Formula, Symmetry, Case, measured, Method, Remark, Result
cubic VN, -, -, "a = 4.13 Å (NaCl type), density = 6.13 g/cm³ (298 K)", PBE, -, unit-cell edge length a 4.117 Å; theoretical density 6.184 g/cm³; ⟨dNN⟩ 2.058 Å
monoclinic SnNiLa₂O₆, "P2₁/c, #14", FM ordering, -, PBE, -, unit-cell edge length a 5.655 Å; cell parameter along the b axis 5.821 Å; cell length c 9.808 Å; theoretical density 6.896 g/cm³; ⟨dNN⟩ 2.156 Å; lattice parameter β (conventional cell) 124.7 °
monoclinic BiGaFe₃Cr₃, "Pm, #6", uniaxial strain ∥ [100]: -1.5%, -, PBEsol, doubtful, unit-cell edge length a 5.214 Å; cell parameter along the b axis 4.202 Å; cell length c 5.379 Å; theoretical density 9.629 g/cm³; ⟨dNN⟩ 2.462 Å; minimum distance from Fe to its nearest neighbors 2.331 Å
trigonal TeSe, "P3₂21, #154", +0.8% isotropic strain within the (0001) plane, -, PBE+D3(BJ), -, unit-cell edge length a 4.201 Å; cell length c 11.07 Å; theoretical density 6.085 g/cm³; ⟨dNN⟩ 2.675 Å; minimum distance from Te to its nearest neighbors 2.675 Å; maximum distance from Te to its first-shell neighbors 2.675 Å
hexagonal Bi₃Sr₅, "P6₃/mcm, #193", uniaxial strain ∥ [11̄00]: +0.75%, "unstrained Bi3Sr5 (Mn5Si3 type, P63/mcm): a = 9.63, c = 7.67 Å, density = 5.77 g/cm³ (X-ray diffraction)", PBEsol, -, unit-cell edge length a 9.692 Å; cell length c 7.393 Å; theoretical density 5.908 g/cm³; ⟨dNN⟩ 3.360 Å; minimum distance from Bi to its nearest neighbors 3.310 Å; maximum distance from Bi to its first-shell neighbors 4.262 Å
monoclinic Zn₂MgO₃, "Cm, #8", +1.6% isotropic strain within the (001) plane, -, LDA, -, unit-cell edge length a 16.95 Å; cell parameter along the b axis 3.273 Å; cell length c 5.018 Å; theoretical density 4.845 g/cm³; ⟨dNN⟩ 1.960 Å; minimum distance from O to its nearest neighbors 1.950 Å
rhombohedral ZrTaSi₂, "R3̄m, #166", -2% isotropic strain within the (0001) plane, -, PBEsol, -, unit-cell edge length a 3.617 Å; cell length c 18.55 Å; theoretical density 7.782 g/cm³; ⟨dNN⟩ 2.576 Å; minimum distance from Zr to its nearest neighbors 2.645 Å; maximum distance from Zr to its first-shell neighbors 2.645 Å
rhombohedral Co₃NbLi₄O₈, "R3̄m, #166", -, -, PBEsol, -, unit-cell edge length a 5.806 Å; cell length c 14.67 Å; theoretical density 4.949 g/cm³; ⟨dNN⟩ 2.024 Å
rhombohedral Ti₂Si₃C₅, "R3m, #160", uniaxial strain ∥ [11̄00]: -0.8%, -, r²SCAN, -, unit-cell edge length a 3.153 Å; cell length c 39.45 Å; theoretical density 3.505 g/cm³; ⟨dNN⟩ 1.919 Å; minimum distance from C to its nearest neighbors 1.861 Å; maximum distance from C to its first-shell neighbors 2.092 Å
monoclinic VHfO₄, "Pc, #7", -3% isotropic strain within the (001) plane, -, r²SCAN, -, unit-cell edge length a 4.719 Å; cell parameter along the b axis 4.764 Å; cell length c 5.459 Å; theoretical density 7.976 g/cm³; ⟨dNN⟩ 1.872 Å; minimum distance from O to its nearest neighbors 1.790 Å
orthorhombic NiMnK₂F₇, "Imma, #74", -, -, PBE+U, -, unit-cell edge length a 7.666 Å; cell parameter along the b axis 10.73 Å; cell length c 7.980 Å
Nb6CoCu, Pm-3, -, -, r²SCAN, -, unit-cell edge length a 5.076 Å; theoretical density 8.634 g/cm³; ⟨dNN⟩ 2.588 Å; minimum distance from Nb to its nearest neighbors 2.505 Å; maximum distance from Nb to its first-shell neighbors 3.108 Å
CuAu-ordered GaAs₀.₅Sb₀.₅, "P4̄m2, #115", -, -, PBE, -, unit-cell edge length a 4.236 Å; cell length c 5.987 Å; theoretical density 5.196 g/cm³; ⟨dNN⟩ 2.565 Å; minimum distance from Sb to its nearest neighbors 2.653 Å; maximum distance from Sb to its first-shell neighbors 2.653 Å
KLiAu2S2, Amm2, +1.6% biaxial strain in the (001) plane, -, PBE, doubtful, unit-cell edge length a 6.534 Å
monoclinic ordered TiVSi₁.₅Ge₀.₅, "Pm, #6", uniaxial strain ∥ [100]: -1.2%, -, r²SCAN, -, unit-cell edge length a 4.848 Å; cell parameter along the b axis 3.649 Å; cell length c 6.384 Å; theoretical density 5.214 g/cm³; ⟨dNN⟩ 2.452 Å; minimum distance from Ti to its nearest neighbors 2.477 Å
Si4C3Ge, Pm, -1% biaxial strain in the (001) plane, -, PBEsol, -, unit-cell edge length a 5.354 Å; cell parameter along the b axis 3.155 Å; cell length c 5.834 Å; theoretical density 3.725 g/cm³; ⟨dNN⟩ 1.942 Å; minimum distance from Si to its nearest neighbors 1.849 Å
SiGe, P3m1, -1.5% biaxial strain in the (11-20) plane, -, PBEsol, -, unit-cell edge length a 3.897 Å; cell length c 18.92 Å; theoretical density 3.987 g/cm³; ⟨dNN⟩ 2.361 Å; minimum distance from Si to its nearest neighbors 2.321 Å; maximum distance from Si to its first-shell neighbors 2.398 Å
orthorhombic Cu₃LaBa₂O₇, -, -, "a = 3.897, b = 3.934, c = 11.791 Å (X-ray powder diffraction, on the paper's own axes)", PBE, -, unit-cell edge length a 3.898 Å; cell parameter along the b axis 3.977 Å; cell length c 11.91 Å; theoretical density 6.438 g/cm³; ⟨dNN⟩ 2.124 Å
rhombohedral Na₃SbSeS₃, "R3m, #160", -, -, r²SCAN, -, unit-cell edge length a 10.08 Å; cell length c 6.560 Å; theoretical density 3.159 g/cm³; ⟨dNN⟩ 2.577 Å; minimum distance from S to its nearest neighbors 2.341 Å; maximum distance from S to its first-shell neighbors 2.341 Å
51R-SiC, "R3m, #160", +4.5% isotropic strain within the (0001) plane, "unstrained SiC (51R, R3m): a = 3.08, c = 129 Å, density = 3.218 g/cm³ (300 K)", PBE, -, unit-cell edge length a 3.234 Å; cell length c 128.1 Å; theoretical density 2.927 g/cm³; ⟨dNN⟩ 1.905 Å; minimum distance from Si to its nearest neighbors 1.902 Å; maximum distance from Si to its first-shell neighbors 1.965 Å
monoclinic InCuCl₄, "P2/m, #10", pressurized to 4 GPa, -, PBE+D3(BJ), -, unit-cell edge length a 5.355 Å; cell parameter along the b axis 3.648 Å; cell length c 6.184 Å; theoretical density 4.401 g/cm³; ⟨dNN⟩ 2.478 Å; minimum distance from Cu to its nearest neighbors 2.487 Å
tetragonal Sn₂BiKO₆, "P4/mmm, #123", -, -, PBEsol, -, unit-cell edge length a 4.054 Å; cell length c 8.109 Å; theoretical density 7.245 g/cm³; ⟨dNN⟩ 2.181 Å
cinnabar-type HgTe, -, -, "HgTe (zincblende, F-43m): density = 8.1 g/cm³ (300 K)", PBE, -, unit-cell edge length a 4.740 Å; cell length c 10.41 Å; theoretical density 8.073 g/cm³; ⟨dNN⟩ 2.744 Å
trigonal ordered GaSe₀.₂₅S₀.₇₅, "P3m1, #156", uniaxial strain ∥ [11̄00]: -1.2%, -, PBE+D3(BJ), -, unit-cell edge length a 3.619 Å; cell length c 15.62 Å; theoretical density 4.225 g/cm³; ⟨dNN⟩ 2.378 Å; minimum distance from Se to its nearest neighbors 2.440 Å; maximum distance from Se to its first-shell neighbors 2.445 Å